r²SCAN+rVV10 predicts that AlInSeS2 [Cmc2_1] has a volume of 23.3 Å³ per atom.

DFT-r2SCAN gives Sr3Ge4O12 [Im-3m] a volume of 11.4 Å³ per atom.

rev-vdW-DF2 gives Al2Ti5CN2 [R-3m] a volume of 12.6 Å³ per atom.

DFT-r2SCAN predicts that Co7Fe3 [C2/m] has a volume of 11.2 Å³ per atom.

As measured, Ni4Mo (I4/m) has a volume of 11.66 Å³/atom (diffraction). DFT-r2SCAN gives D1a Ni4Mo a volume of 11.3 Å³ per atom.

DFT-r2SCAN gives Sc2Zn2O5 [R3m] a volume of 12.2 Å³ per atom.

Experiment gives Pb2MoO5 (C2/m) a volume of 16.98 Å³/atom (diffraction). DFT-r2SCAN gives Pb2MoO5 [C2/m] a volume of 17.5 Å³ per atom.

DFT-r2SCAN gives Rh3Ca4C5 [C2/m] a volume of 16.9 Å³ per atom.

r²SCAN+rVV10 gives TaAgRb2Te4 [Fddd] a volume of 37.9 Å³ per atom.

DFT-r2SCAN gives CrFeAs2 [Pnnm] a volume of 16.1 Å³ per atom.

DFT-r2SCAN predicts that Sc2OSe2 [Pnma] has a volume of 18.7 Å³ per atom.

r²SCAN+rVV10 predicts that Hf6CoN4 [Cmcm] has a volume of 13.2 Å³ per atom.

DFT-r2SCAN gives Rh5La7 [Cm] a volume of 27.5 Å³ per atom.

DFT-r2SCAN predicts that Bi2ScLi3 [P-3m1] has a volume of 21.1 Å³ per atom.

DFT-HSE06 gives ordered ZnTe0.5Se0.5 [I-42d] a volume of 25.9 Å³ per atom.

When AgAlSe2 (I-42d) is measured, the volume is 23.83 Å³/atom (diffraction). r²SCANh gives chalcopyrite silver aluminum selenide [I-42d] a volume of 24.6 Å³ per atom.